First-principles data

## GaAl2N3 (space group P3m1), -1% biaxial strain in the (0001) plane
HSE06 hybrid DFT results
calculated E_gap: 4.23 eV
experiment: GaAl2N3 (alloy, P63mc): band gap = 4.87 eV (film, optical transmittance and reflectance)

## C54 titanium disilicide (space group Fddd)
DFT-LDA results
calculated E_gap: 0.00 eV
experiment: band gap = 0 eV (a metal, no gap)

## ordered SrMo0.5W0.5O4 (space group I-4)
HSE06@PBE results
calculated E_gap: 5.75 eV

## CrB-type calcium monosilicide (space group Cmcm), at p = 2 GPa
r2SCAN meta-GGA results
calculated E_gap: 0.00 eV

## AlBP2 (space group R3m)
r2SCAN meta-GGA results
calculated E_gap: 0.70 eV

## 2H-carborundum (space group P63mc), at p = 10 GPa
GW (G0W0@PBE) results
calculated E_gap: 3.08 eV
experiment: SiC (2H, P63mc) at ambient pressure: band gap = 3.33 eV (indirect, exciton gap)

## cubic SrF2 (space group Fm-3m), at 12 GPa
revPBE results
calculated E_gap: 8.09 eV

## tetragonal barium dioxide (space group I4/mmm), at p = 2.5 GPa
HSE06@PBE results
calculated E_gap: 3.88 eV

## CaHgO2 (space group R-3m)
GGA-PBEsol results
calculated E_gap: 2.23 eV

## zinc-blende indium monophosphide, (111) in-plane biaxial strain of +2%
GW (G0W0@PBE) results
calculated E_gap: 0.94 eV
experiment: unstrained InP (zincblende, F-43m): band gap = 1.34 eV (300 K, direct)

## LiBGeO4 (space group I-4)
DFT-LDA results
calculated E_gap: 4.61 eV

## wurtzite Si0.5Ge0.5, (0001) in-plane biaxial strain of -0.8%
HSE06@PBE results
calculated E_gap: 0.95 eV
experiment: Si0.5Ge0.5 (alloy, amorphous): optical gap = 1.43 eV (film, hydrogenated a-Si,Ge:H, about 50 at.% Ge, magnetron sputtered, Tauc plot)

## zinc-blende boron monoarsenide, uniaxial strain ∥ [111]: +2.4%
HSE06@PBE results
calculated E_gap: 1.75 eV
experiment: unstrained BAs (zincblende, F-43m): band gap = 1.82 eV

## NaNbO2 (space group P63/mmc)
GGA-PBEsol results
calculated E_gap: 1.42 eV

## vacancy-ordered double perovskite rubidium hexachlorostannate(IV), at p = 2 GPa
GW (G0W0@PBE) results
calculated E_gap: 4.79 eV
experiment: Rb2SnCl6 (Fm-3m) at ambient pressure: optical gap = 4.42 eV (powder, diffuse reflectance)

## ordered Ba0.25Sr0.75S (space group Pm-3m)
HSE06 hybrid DFT results
calculated E_gap: 3.23 eV

## germanium carbide (GeC) (space group R-3m), +3% [1-100] uniaxial strain, lateral dimensions fixed
HSEsol results
calculated E_gap: 1.05 eV

## TaW2 (space group P-3m1)
GGA-PBEsol results
calculated E_gap: 0.00 eV

## rock-salt CaS (space group Fm-3m), +1.6% biaxial strain in the (111) plane, other dimensions held
PBE0@PBE results
calculated E_gap: 4.21 eV
experiment: unstrained CaS (Fm-3m): band gap = 4.43 eV

## ZnO (space group F-43m), +1.5% biaxial strain in the (001) plane, other dimensions held
GW (G0W0@PBE) results
calculated E_gap: 1.68 eV
experiment: unstrained ZnO (zinc blende, F-43m): band gap = 3.27 eV

## zinc-blende BP (space group F-43m), -3% uniaxial strain along [111]
GFN1-xTB (tight binding) results
calculated E_gap: 1.86 eV
experiment: unstrained BP (F-43m): band gap = 2.2 eV (powder, optical spectroscopy)

## magnesium germanium nitride (MgGeN2) (space group R3m)
HSE06@PBE results
calculated E_gap: 1.45 eV
experiment: MgGeN2 (Pna21): band gap = 4.28 eV (film, optical transmittance)

## NbRuRhAl (space group P4mm)
r2SCAN meta-GGA results
calculated E_gap: 0.00 eV

## B3 beryllium selenide
GGA-PBE results
calculated E_gap: 2.67 eV
experiment: band gap = 4.2 eV

## Cu3AgI4 (space group P-43m)
GFN1-xTB (tight binding) results
calculated E_gap: 2.63 eV

## rock-salt MgSe (space group Fm-3m)
GW (G0W0@PBE) results
calculated E_gap: 2.92 eV
experiment: MgSe (zincblende, F-43m): band gap = 4.0 eV

## rock-salt lead monosulfide, at p = 2 GPa
DFT-LDA results
calculated E_gap: 0.00 eV
experiment: PbS (Fm-3m) at ambient pressure: band gap = 0.4 eV (bulk)

## LaZn5 (space group P6/mmm)
DFT-LDA results
calculated E_gap: 0.00 eV

## bcc molybdenum
revPBE results
calculated E_gap: 0.00 eV
experiment: band gap = 0 eV (a metal, no gap)

## ZrPtGe (space group F-43m)
HSE06@PBE results
calculated E_gap: 1.43 eV

## breithauptite (nickel monoantimonide)
DFT-LDA results
calculated E_gap: 0.00 eV

## GaBAs2 (space group P-4m2)
RPBE results
calculated E_gap: 0.42 eV